Crystal, Space group, System, Theory, Remark, Result, observed
IrF3, Pm-3m, -, HSE06, -, net magnetic moment μ 0.00 μ_B/atom, -
PtSnOsTe2S, P21, -, r²SCAN, -, net magnetic moment μ 0.00 μ_B/atom, -
Rb2NaLi4SbTe2, I4/mmm, -, HSE06+D3, -, calculated smallest direct gap 2.60 eV; calculated SOC-corrected band gap 2.38 eV; density 4.02 g cm⁻³; energy relative to the most stable decomposition products 15 meV atom⁻¹, -
CsCuZrSe2S(011) surface, Cmcm, -, r²SCAN, -, surface energy σ 0.37 J/m², -
CaPdSn2O6(021) surface, Cmmm, -, r2SCAN+rVV10, -, surface energy σ 1.22 J/m², -
Be4ON2, Fd-3m, -, r2SCAN+rVV10, -, net magnetic moment μ 0.00 μ_B/atom, -
SrLaAlO4, C2/m, -, HSE06, -, calculated Eg 4.73 eV, -
K16CoMo7O32, Pm, -, r2SCAN+U, the magnetic order is undecided, maximum magnetic moment on an individual atom 0.58 μ_B; magnetisation μ0M 0.01 T; energy gain of the FM state over the most stable alternative spin configuration 0.0 meV per magnetic atom, -
ScAuGe, F-43m, -, r²SCAN, -, density 8.64 g cm⁻³; energy relative to the most stable decomposition products 11 meV atom⁻¹; atomization energy per atom 4.54 eV atom⁻¹, -
CaAsOF5, P1, -, HSE06, -, calculated Eg 5.73 eV, -
KBa7Ni9Ru3Zn4GeAs15, Pmm2, -, r²SCAN, -, mean atomic volume 21.2 A^3/atom, -
In2SeS2, R3m, -, "the study of doping limits (r2SCAN+rVV10, against HSE06's band edges)", -, EC − EF at the n-type doping limit -0.51 eV, -
KTiON, P4/nmm, -, r²SCAN, -, E_f -2.12 eV atom⁻¹, -
Ni2O3, R-3, -, r2SCAN+U, -, E_f -0.96 eV atom⁻¹, Ni2O3 (phase not stated): formation enthalpy -489.5 kJ/mol
CaSn2Te3, Cmmm, -, r²SCAN, -, E_f -0.73 eV atom⁻¹, -
Ta7Te4Se9, R3, -, r²SCAN, -, E_f -0.75 eV atom⁻¹, -
Ba5Ta4O14, Cmmm, -, r²SCAN, -, E_f -3.15 eV atom⁻¹, -
CsTa28Nb16Bi8, P4/mmm, -, r²SCAN, -, mean atomic volume 22.5 A^3/atom, -
CeTh6HfO16, F-43m, -, r²SCAN, without LO-TO splitting, maximum zone-center phonon frequency (no LO-TO splitting) 610 cm⁻¹, -
Li4CuGaSe4, P2_1/m, -, r²SCAN, -, E_f -1.05 eV atom⁻¹, -
Ti7S8, Amm2, -, PBEsol, -, net magnetic moment μ 0.00 μ_B/atom, -
rhombohedral Al4C3, -, -, r²SCAN, -, E_f -0.22 eV atom⁻¹, "formation enthalpy -223.4 kJ/mol (powder, 298.15 K, oxygen bomb combustion calorimetry)"
CaMoO4(100) surface, I4_1/amd, -, r²SCAN, -, ionization potential (IP) 7.89 eV, -
OsPt2Sb2As2Te2, P2_1, -, r2SCAN+rVV10, -, density 10.83 g cm⁻³; energy relative to the most stable decomposition products 47 meV atom⁻¹; atomization energy per atom 4.53 eV atom⁻¹, -
LaAcO2S, P3m1, -, r2SCAN+rVV10, -, E_f -3.47 eV atom⁻¹, -
half-Heusler HfIrBi(100) surface, -, -, r²SCAN, -, surface energy σ 1.66 J/m², -
CaF2-type PtAl2, -, -, r²SCAN, -, elastic shear modulus 45 GPa; elastic modulus 123 GPa, -
PtCuAl2, Fm-3m, -, PBEsol, -, density 9.53 g cm⁻³; total DOS at the Fermi energy 0.22 per eV per atom, -
CsCu3S2, P-3m1, (0001) surface, r2SCAN+rVV10, -, surface energy σ 0.34 J/m², -
CsSc4RuS4, R-3m, -, r²SCAN, -, mean atomic volume 20.9 A^3/atom, -
Be4CdPo4Te, I-4, -, HSE06, -, calculated Eg 2.19 eV, -
Li6InN3, P-1, -, HSE06, -, calculated Eg 2.46 eV, -